RbAuCl4 (C2/c), on the r2SCAN+rVV10 structure
functional: DD-r2SCANH with spin-orbit coupling
theoretical bandgap: 4.4 eV
experiment: optical gap = 2.37 eV (layered ABX4 type, monoclinic, powder absorption spectroscopy)

Th3P4-type La3S4
functional: SCAN
isotropic shear modulus: 25.5 GPa
E_iso: 69.1 GPa
polycrystalline Poisson's ratio ν: 0.355
elastic stiffness constant C11: 109 GPa
elastic stiffness constant C12: 64.7 GPa
elastic stiffness constant C13: 64.7 GPa

NdAlGe (I4_1md, tetragonal)
functional: r2SCANh
cell volume per atom: 22 Å3/atom

Na6Si3OS8 (P21/c)
functional: LAK
cell volume per atom: 22 Å3/atom